Computed values

strontium digermanide (P6/mmm) by PET-OMAD-S (machine-learned potential) → cell volume per atom 25.0 A^3/atom; vs measured: SrGe2 (P-3m1): volume = 25.11 Å³/atom (diffraction)
Mg2TeSe (P4/mmm), 1 + 1 superlattice by DFT (PBE) → cell volume per atom 23.9 A^3/atom
Sn2S3Se (P3m1) by PET-MAD-S 1.6+D3(BJ) (machine-learned potential) → cell volume per atom 23.8 A^3/atom
magnesium metagermanate (Cm) by DFT (PBEsol) → cell volume per atom 10.8 A^3/atom; vs measured: MgGeO3 (C2/c): volume = 10.88 Å³/atom (293 K, diffraction)
In2GaAs2Sb (P3m1) by DFT (r2SCAN) → cell volume per atom 28.6 A^3/atom
4H-zinc selenide by DFT (PBEsol) → cell volume per atom 22.4 A^3/atom; vs measured: ZnSe (F-43m): volume = 22.76 Å³/atom (diffraction)
In₂NaLiO₂ (P4/mmm), superlattice with 1/1 periodicity by DFT (PBE) → cell volume per atom 15.8 A^3/atom
Li₂TaNbO₆ (R3), superlattice with 1/1 periodicity by DFT (PBEsol) → cell volume per atom 10.5 A^3/atom
B₄N₂AsP (R3m), superlattice with 2/2 periodicity by PET-OMat-S (machine-learned potential) → cell volume per atom 9.3 A^3/atom
CsTaSe₃ (P6₃mc) by DFT (PBEsol) → cell volume per atom 29.5 A^3/atom
CoCu (P4/nmm), superlattice with 2/2 periodicity by DFT (PBE) → cell volume per atom 11.5 A^3/atom
ordered Ta₀.₅Nb₀.₅N (Pmma) by DFT (PBE) → cell volume per atom 10.7 A^3/atom